We ran GGA-PBEsol on hexagonal ruthenium phosphide Ru2P3 (space group No. 194) and found that its B0 is 169 GPa.

We ran GFN1-xTB (tight binding) on rhombohedral B2NP (space group No. 160) and found that its B0 is 214 GPa.

We ran PET-OMat-S (machine-learned potential) on trigonal Mg3Cu3S5Se (space group No. 156) and found that its B0 is 62 GPa.

When hexagonal niobium tungsten sulfide NbWS4 (space group No. 187) is calculated with rVV10, the B0 is 57 GPa.

When orthorhombic intermetallic AgY2Zn8In (space group No. 47) is calculated with PET-MAD-S 1.6 (machine-learned potential), the B0 is 79 GPa.

We ran PET-OMAD-S (machine-learned potential) on hexagonal hafnium molybdenum nitride HfMoN2 (space group No. 187) and found that its B0 is 285 GPa.

We ran PET-OMat-S (machine-learned potential) on tetragonal Ge2Zn2SeTe3 (space group No. 123) and found that its B0 is 46 GPa.

When orthorhombic SnSi3C2Ge2 (space group No. 35) is calculated with GFN1-xTB (tight binding), the B0 is 121 GPa.

When unstrained AlRu (Pm-3m) is measured, the bulk modulus is 208 GPa. When CsCl-type AlRu (in the unit cell of TiRu) is calculated with PET-OMat-S (machine-learned potential), the B0 is 143 GPa.

In the lab, unstrained MgB2 (hexagonal MgB2 (AlB2 type), P6/mmm) shows a bulk modulus of 155 GPa (powder, 300 K, synchrotron x-ray diffraction in diamond anvil cell). When hexagonal magnesium diboride (MgB2) (space group No. 191) (in the unit cell of HoB2) is calculated with r²SCAN, the B0 is 62 GPa.

When trigonal intermetallic Co3Cu4Ti (space group No. 156) is calculated with SevenNet-0 (machine-learned potential), the B0 is 124 GPa.

When tetragonal Ag4SbAs (space group No. 99) is calculated with PET-MAD-S 1.6 (machine-learned potential), the B0 is 72 GPa.

When rhombohedral CuZnSTe (space group No. 160) is calculated with MACE-MPA-0 (machine-learned potential), the B0 is 52 GPa.

We ran r²SCAN on trigonal indium gallium phosphide In2GaP3 (space group No. 156) (in the unit cell of In2GaAs3) and found that its B0 is 43 GPa.

When trigonal HfSnSSe3 (space group No. 156) is calculated with PET-OMAD-S+D3(BJ) (machine-learned potential), the B0 is 43 GPa.

When trigonal rubidium lithium rhodium bromide Rb2LiRhBr6 (space group No. 164) is calculated with PET-MAD-S 1.6 (machine-learned potential), the B0 is 13 GPa.

When monoclinic titanium ruthenium oxide TiRuO4 (space group No. 14) is calculated with MACE-MPA-0 (machine-learned potential), the B0 is 246 GPa.

Experiment gives NiAl (Pm-3m) a bulk modulus of 158 GPa. When B2 NiAl (space group Pm-3m) is calculated with GGA-PBE, the B0 is 157 GPa.

We ran rVV10 on trigonal HfSnS3Se (space group No. 156) and found that its B0 is 37 GPa.

We ran PET-OMAD-S (machine-learned potential) on Ni3O4 spinel and found that its B0 is 221 GPa.

In experiments on ScN (Fm-3m), the bulk modulus is 221 GPa (powder, synchrotron XRD in a diamond anvil cell to 53.9 GPa). When rock salt scandium(III) nitride (space group No. 225) is calculated with GGA-PBE, the B0 is 201 GPa.

When monoclinic Sr4AlSbO8 (space group No. 12) is calculated with PET-MAD-S 1.6 (machine-learned potential), the B0 is 123 GPa.

When rhombohedral SnZnSeTe (space group No. 160) is calculated with PET-OMAD-S (machine-learned potential), the B0 is 49 GPa.

We ran EAM (force field) on rhombohedral intermetallic PtCu2Co2 (space group No. 160) and found that its B0 is 151 GPa.